With LDA, we obtain for AlAs2GaInSb (Pmm2, no. 25) (1 + 1 superlattice) (remark: doubtful: it includes the strain energy of another functional's geometry) an enthalpy of formation of -0.22 eV atom⁻¹.
With rev-vdW-DF2, we obtain for an isolated sheet of GeSe (two layers, turned 180°, Ge over Ge) (remark: doubtful) an electron affinity χ of 4.81 eV.
Calculations on C4Cs4PdPt (P-3m1, no. 164) (1 + 1 superlattice) with PET-MAD-S 1.6 (machine-learned potential) yield a bulk elastic modulus of 34 GPa.
With PET-MAD-S 1.6 (machine-learned potential), we obtain for Mo4TaW (Cmme, no. 67) (2 + 2 superlattice) a bulk elastic modulus of 184 GPa.
Calculations on MgO6SiSnZn (R3, no. 146) (2 + 2 superlattice) with rigid-ion Morse (force field) yield a mean atomic volume of 9.9 Å³ per atom.
Calculations on Bi2DyLuPt2 (P-4m2, no. 115) (1 + 1 superlattice) with SevenNet-l3i5 (machine-learned potential) yield an enthalpy of formation of -1.02 eV atom⁻¹.
Calculations on K2NbO6Ta (Fm-3m, no. 225) (1 + 1 superlattice) with MACE-MPA-0 (machine-learned potential) yield a mean atomic volume of 13.2 Å³ per atom.
With PET-OMat-S (machine-learned potential), we obtain for MoN4Ta2W (P-6m2, no. 187) (1 + 1 superlattice) a mean atomic volume of 10.6 Å³ per atom.
Calculations on HfTiSi2 (Cmmm) with optB86b-vdW yield an enthalpy of formation of -0.48 eV atom⁻¹.
Calculations on GeSiTiZr (P21, no. 4) (2 + 2 superlattice) with PET-OMat-S (machine-learned potential) yield an isotropic shear modulus μ (Hill approximation) of 74.57 GPa and a polycrystalline Young's modulus (Hill) of 188.4 GPa.
With MACE-MPA-0 (machine-learned potential), we obtain for LaLuO6Y2 (P3m1, no. 156) (1 + 1 superlattice) a stiffness matrix element C11 of 208.6 GPa, a stiffness matrix element C12 of 142.0 GPa, a stiffness matrix element C13 of 94.77 GPa, a stiffness matrix element C33 of 161.0 GPa and a stiffness matrix element C44 of 73.14 GPa.
Calculations on fluorite-type CoSi2 with LDA yield a calculated band gap of 0.00 eV.
Calculations on AlGa2InSb4 (Pm, no. 6) (1 + 1 superlattice) with PBEsol yield a mean atomic volume of 30.2 Å³ per atom.
With LDA, we obtain for an isolated sheet of Bi2SeTe2 (two layers, parallel, Te over Se) (remark: doubtful) an electron affinity χ of 5.40 eV.
Calculations on matlockite-type BaFI with PBE yield an ε(0) of 10.4. When it is measured, the static permittivity is 8.8.
With PBE, we obtain for BaCdAsF (P4/nmm) a mean atomic volume of 24.0 Å³ per atom.
Calculations on Cu2OSe (C2, no. 5) with LDA (VWN) yield a near-Fermi-level density of states (DOS, window half-width ≈ 0.4 eV) of 0.398 states/eV per atom.
Calculations on O3PbZr (P4mm, no. 99) with r2SCAN yield a calculated band gap of 2.58 eV.
Calculations on LaPd2Sb2 (P4/nmm, no. 129) with PET-MAD-S 1.6 (machine-learned potential) yield a mean atomic volume of 22.9 Å³ per atom.
With r2SCAN, we obtain for an isolated sheet of GaSe (two layers, turned 180°, Se over Ga) an E_vac − E_VBM of 5.75 eV.
With PBE+D3(BJ), we obtain for an isolated sheet of BiSbSeTe2 (two layers, parallel, Te over Sb) (remark: doubtful) an electron affinity χ of 4.37 eV.
With LDA, we obtain for IrRu (P4/mmm, no. 123) (1 + 1 superlattice) a mean atomic volume of 13.5 Å³ per atom.
Calculations on Mn2Ni3Pt3 (Pmmm, no. 47) with revPBE yield a net magnetic moment μ of 1.19 μ_B/atom.
With HSE06@PBE, we obtain for NaAsSe2 (Cm) a calculated band gap of 1.02 eV. Measurements on NaAsSe2 (gamma, monoclinic Pc) find a band gap of 1.87 eV (powder, 300 K, diffuse reflectance).
With LDA, we obtain for As2I2SSe (Pmn21, no. 31) (remark: doubtful: it includes the strain energy of another functional's geometry) an enthalpy of formation of -0.37 eV atom⁻¹.
Calculations on Mg3O2S (P-3m1, no. 164) with PBEsol yield an enthalpy of formation of -2.15 eV atom⁻¹.
Calculations on CdS2Zn (Pmmn, no. 59) (4 + 4 superlattice) with PBE yield a mean atomic volume of 18.7 Å³ per atom.
With PBEsol, we obtain for GeSeSnTe (P4mm, no. 99) an enthalpy of formation of -0.25 eV atom⁻¹.
With LDA, we obtain for HfO4Zr (Pc, no. 7) (1 + 1 superlattice) a calculated band gap of 3.92 eV.
Calculations on a sheet of SnS2 (two layers, parallel, S over Sn) with HSEsol yield a calculated band gap of 2.07 eV.
Calculations on In2PSb (P-4m2, no. 115) with PBE yield an enthalpy of formation of -0.13 eV atom⁻¹.
With PBE, we obtain for V2GaP (P63/mmc) a ρ_calc of 5.693 g cm⁻³, an average nearest-neighbor distance of 2.384 angstrom, a unit cell dimension a of 3.347 angstrom, a c-axis lattice parameter of 12.18 angstrom and an average bond length from P to its 6 closest atoms of 2.297 angstrom.